Calculated properties

Co3Ag2Cu2 (I4mm, tetragonal) was studied in SevenNet-l3i5 (machine-learned potential), where its volume equals 13.6 Å³/atom.

Within MACE-MPA-0 (machine-learned potential), Al4Si3GeO14 (R-3m, rhombohedral) is found to have a volume of 8.9 Å³/atom.

Within GGA-PBEsol, Cd4Ag4Bi3Sb (I4mm) is found to have a volume of 23.2 Å³/atom.

Within PBEsol+U, Sr2UCoO6 (Fm-3m) is found to have a volume of 13.7 Å³/atom.

Cu2MgCl4 (Aem2, orthorhombic) (under an applied pressure of 1 GPa) was studied in GGA-PBEsol, where its volume equals 20.7 Å³/atom.

KRb5Ag2Br4 (C2/m, monoclinic) (-0.75% uniaxial strain parallel to [100]) was studied in HSE, where its volume equals 44.0 Å³/atom.

C8H6N2O2Se4 (P-1, triclinic) ((100) in-plane biaxial strain of -0.8%) was studied in r²SCAN+D3(BJ), where its volume equals 13.0 Å³/atom.

Within HSE, Sr2TaNbN2O4 (P4cc, tetragonal) is found to have a volume of 13.3 Å³/atom.

Within revTPSS, TaCu2 (Fd-3m, cubic) is found to have a volume of 13.3 Å³/atom.

Ta2Co (I4/mcm) (-0.8% uniaxial strain along [001]) was studied in EAM (force field), where its volume equals 15.7 Å³/atom. Experiment gives unstrained Ta2Co (I4/mcm) a volume of 15.49 Å³/atom (diffraction).

CaSe (R-3m, rhombohedral) was studied in PET-MAD-S 1.6+D3(BJ) (machine-learned potential), where its volume equals 37.2 Å³/atom.

Within GGA-PBEsol, SrCuNi2F8 (Cmmm) is found to have a volume of 12.9 Å³/atom.

Within GGA-PBEsol, TaIr2Al3 (P4/mmm, tetragonal) is found to have a volume of 14.4 Å³/atom.

hexagonal Sb2Te (P-3m1) (-1.5% uniaxial strain along [11-20]) was studied in rVV10, where its volume equals 33.7 Å³/atom.

Within vdW-DF-cx, Sn3S (Pmm2) is found to have a volume of 26.9 Å³/atom.

Ni2AgCuIn2 (P-6m2, hexagonal) was studied in r²SCAN, where its volume equals 15.3 Å³/atom.

NiAl (R-3m) was studied in optB88-vdW, where its volume equals 12.6 Å³/atom. Measurements on NiAl (Pm-3m) find a volume of 11.96 Å³/atom (diffraction).

Within PET-OMat-S (machine-learned potential), VMnFeGa (F-43m) is found to have a volume of 12.0 Å³/atom.

Within PET-OMat-S (machine-learned potential), Ti2Ni2SiGe (P21/m) is found to have a volume of 13.6 Å³/atom.

TlHBr2 (I4/mcm, tetragonal) was studied in MACE-MPA-0 (machine-learned potential), where its volume equals 30.5 Å³/atom.

Within rev-vdW-DF2, LuAgSi (P-62m, hexagonal) is found to have a volume of 18.9 Å³/atom.

Sr4AsBr5 (C2/m) was studied in BLYP, where its volume equals 40.5 Å³/atom.

Within PET-OMat-S (machine-learned potential), Fe4Pt4Ni (I4/mmm, tetragonal) is found to have a volume of 13.7 Å³/atom.

In3AlNP3 (P3m1) was studied in r²SCAN, where its volume equals 21.7 Å³/atom.